{"compound": "orthorhombic AlCuNi", "space_group": "Imm2", "method": "DFT-LDA", "bulk modulus B_0 [GPa]": 182}
{"compound": "CsCl-type InRh", "method": "LAK", "DOS within ~0.2 eV of E_F [states/eV per atom]": 0.517, "Fermi velocity averaged over the Fermi surface [10⁵ m/s]": 4.002}
{"compound": "zinc-blende SZn", "measured": "highest zone-centre phonon 277 cm⁻¹ (Raman scattering at room temperature)", "method": "DFT (PBEsol)", "remark": "without LO-TO splitting", "highest-frequency Γ mode without LO–TO splitting [cm^-1]": 280}
{"compound": "NTi", "system": "under uniaxial strain of +3.6% in the [001] direction, other dimensions fixed", "method": "r2SCAN meta-GGA", "(ρλ)_ab [10⁻¹⁶ Ω m²]": 6.006, "out-of-plane (c-axis) ρλ product [10⁻¹⁶ Ω m²]": 6.281, "strain energy E_s [meV atom⁻¹]": 21.36, "uniaxial stress (tension positive) [GPa]": 18.10}
{"compound": "3C-CSi", "system": "at 15 GPa", "measured": "CSi (F-43m) at ambient pressure: band gap 2.3 eV", "method": "PBE0@PBE", "computed energy gap [eV]": 2.87}
{"compound": "ZnAl2Se4", "space_group": "I-4", "method": "PET-OMAD-S (machine-learned potential)", "c44 [GPa]": 37.47, "Poisson's ratio (Voigt–Reuss–Hill average)": 0.233, "aggregate compressional wave velocity V_P [km s⁻¹]": 4.185, "polycrystalline transverse sound velocity [km s⁻¹]": 2.469, "Debye characteristic temperature from elastic data [K]": 284.2}
{"compound": "trigonal MgSSeZn", "space_group": "P3m1", "system": "ε_biax = -1.5% in the (0001) plane, all other strains zero", "method": "PBE0@PBE", "computed energy gap [eV]": 3.55}
{"compound": "InN", "system": "under biaxial strain of -1.6% in the (0001) plane", "measured": "unstrained InN (wurtzite, P63mc): hole mobility 30 cm²/(V s) (300 K)", "method": "PBEsol on HSE06 bands+SOC", "remark": "doubtful", "hole mobility perpendicular to the strained plane at 300 K [cm²/(V s)]": 51.52}
{"compound": "NaCl-type BaS", "measured": "volume 32.58 Å³/atom (diffraction)", "method": "PBE+D3(BJ)", "V/N [Å3/atom]": 32.5}
{"compound": "antifluorite Rb2Se", "system": "ε_biax = +2.4% in the (001) plane, all other strains zero", "method": "DFT (PBE)", "strain energy E_s [meV atom⁻¹]": 4.262, "average of the two in-plane principal stresses (tension taken as positive) [GPa]": 0.729}
{"compound": "tetragonal AlPS4", "space_group": "I-4", "method": "PET-OMat-S (machine-learned potential)", "bulk modulus B_0 [GPa]": 21}
{"compound": "cubic Ga4N3Sb", "space_group": "P-43m", "method": "rSCAN", "remark": "doubtful: it includes the strain energy of another functional's geometry", "energy relative to the composition-weighted average of GaSb and GaN in their F-43m forms [meV atom⁻¹]": 562.7}